Computed values

Calculations on Sr2LuFeO6 in Fm-3m with vdW-DF2 (remark: not the ground state) yield a V/N of 14 Å^3/atom. Calculations on 1T-SnSe2 in P-3m1 with rVV10 yield a lowest zone-center optical phonon frequency (negative if imaginary) of 117.8 cm⁻¹ and a κ_lat ⊥ c at 300 K of 5.249 W/(m·K). When it is measured, the thermal conductivity is 6.9 W/(m K) (single crystal, in the basal plane, 300 K, laser flash). Calculations on Si2CSn in Fmm2 (+3% biaxial strain in the (010) plane) with PET-OMAD-S (machine-learned potential) yield a lowest zone-center optical phonon frequency (negative if imaginary) of 143.7 cm⁻¹. With PBEsol, we obtain for orthorhombic ordered BaSe0.25Te0.75 in Pmmm (under 6 GPa) a calculated smallest valence-to-conduction band gap at the same k-point of 1.149 eV. With PBEsol, we obtain for TaNb2Rh3 in P4/mmm a lowest zone-center optical phonon frequency (negative if imaginary) of 80.37 cm⁻¹. Calculations on orthorhombic TiGeO4 in Cmmm (uniaxial ε_[001] = +1.5%, ε⊥ = 0) with r2SCAN yield a ΔE vs. the undeformed cell of 3.350 meV/atom and a σ (uniaxial, tension positive) of 7.711 GPa. With PBEsol, we obtain for Ba2LaZrO6 in C2/m (-2.4% uniaxial strain along [010]) a lowest zone-center optical phonon frequency (negative if imaginary) of 75.66 cm⁻¹. Calculations on orthorhombic SrO3 in Aea2 with HSE06 yield an E_f of -1.4 eV per atom.